First-principles data

1. Cd4SSeTe2 (Pm, #6): PET-OMat-S+D3(BJ) (machine-learned potential) volume 30.7 Å³ per atom
2. Sr2OsO2S2 (Imm2): vdW-DF-C09 volume 18.1 Å³ per atom
3. PdAuSn8 (C222), +2% biaxial strain in the (001) plane: PBEsol volume 24.7 Å³ per atom
4. A15 V3Co, +0.8% biaxial strain in the (001) plane: MEAM (force field) volume 13.0 Å³ per atom
5. MnSiO3 (R3c, #161), at 2.5 GPa: MACE-MPA-0 (machine-learned potential) volume 9.0 Å³ per atom [experiment: MnSiO3 (P-1) at ambient pressure: volume 11.60 Å³/atom (diffraction)]
6. Nb2NO (R-3m, #166): PBE volume 11.4 Å³ per atom
7. trigonal Te, -2% biaxial strain in the (0001) plane: r2SCAN volume 35.4 Å³ per atom [experiment: unstrained Te (P3221): volume 33.77 Å³/atom (diffraction)]
8. Zn2GeHfO6 (R3), +0.8% biaxial strain in the (0001) plane: PBEsol volume 10.7 Å³ per atom
9. Sr3PBi (Pm-3m, #221): PBEsol volume 37.1 Å³ per atom
10. FeNiO2 (C2/m, #12), +0.5% uniaxial strain along [010]: RPBE volume 9.9 Å³ per atom
11. HfZr2NbO8 (P-4m2, #115): PET-OMat-S (machine-learned potential) volume 11.3 Å³ per atom
12. TiSn2S4Se2 (P3m1): PET-MAD-S 1.6+D3(BJ) (machine-learned potential) volume 22.6 Å³ per atom
13. ordered InP0.25As0.75 (R3m, #160): MACE-MPA-0 (machine-learned potential) volume 28.9 Å³ per atom
14. SrAl3Ga (Cccm, #66): PET-OMat-S (machine-learned potential) volume 22.3 Å³ per atom
15. Heusler Rh2CuSn (Fm-3m), +3.6% biaxial strain in the (001) plane: PBEsol volume 15.0 Å³ per atom [experiment: unstrained Rh2CuSn (Fm-3m): volume 14.51 Å³/atom (diffraction)]
16. YCd2 (P6/mmm, #191): PET-MAD-S 1.6 (machine-learned potential) volume 24.2 Å³ per atom [experiment: YCd2 (P-3m1): volume 24.09 Å³/atom (diffraction)]
17. Pt2Ni2SiGe3 (Pm): PBE volume 15.1 Å³ per atom
18. Li4CoZnIn2 (R3m, #160), +0.8% biaxial strain in the (10-10) plane: CHGNet 0.3.0 (machine-learned potential) volume 15.8 Å³ per atom
19. cubic perovskite KMnF3 (Pm-3m), +1% biaxial strain in the (001) plane: PBEsol volume 14.8 Å³ per atom [experiment: unstrained KMnF3 (Pm-3m): volume 14.65 Å³/atom (293 K, diffraction)]
20. Mn3SnAs (R-3m, #166): MACE-MPA-0 (machine-learned potential) (remark: not the ground state; doubtful: it relaxed to a cell whose proportions differ from the given one's by over 8%) volume 19.2 Å³ per atom
21. W2Re2SSe7 (Pm), +1.2% uniaxial strain along [100]: rVV10 volume 21.0 Å³ per atom
22. Sn2Ge3Si3 (Cm): GFN1-xTB (tight binding) volume 25.0 Å³ per atom
23. Si3Ge5 (Pmm2), -0.75% biaxial strain in the (100) plane: PET-OMat-S (machine-learned potential) volume 22.1 Å³ per atom
24. In2GeSiO7 (Cm, #8), -1.5% biaxial strain in the (001) plane: MACE-MPA-0 (machine-learned potential) volume 12.8 Å³ per atom